TiSn3S7Te in R3m, (0001) in-plane biaxial strain of +1.5%, no out-of-plane cell relaxation / PBE / E(ε) − E(0) 2.437 meV/atom / average of the two in-plane principal stresses (tension taken as positive) 1.107 GPa
Cd2Zn3Se2Te3 in Cm / revPBE / calculated band-gap energy 0.80 eV
SiGe in R3m, +1% biaxial strain in the (0001) plane, other dimensions held / GFN1-xTB (tight binding) / lowest optical phonon frequency at Γ (imaginary shown as negative) 73.75 cm⁻¹
rock-salt aluminum arsenide in Fm-3m / rSCAN / volume 18.2 Å3/atom; vs measured: AlAs (F-43m): volume 22.67 Å³/atom (diffraction)
InBiNb2S4Se4, 2D slab / HSE06 (remark: doubtful) / conduction band minimum below the vacuum level 5.14 eV
Ag2PdSnO4 in I-4m2 / PBEsol / volume 12.6 Å3/atom
V2WTa2C5 in R-3m / rev-vdW-DF2 / electronic DOS in a window of about ±0.2 eV centered on the Fermi energy 0.507 states/eV per atom
FeBiSbTe4, 2D slab / PBE / lattice parameter a 4.245 Å / ⟨dNN⟩ 2.938 Å / geometric thickness (center to center of the outermost atoms) 10.68 Å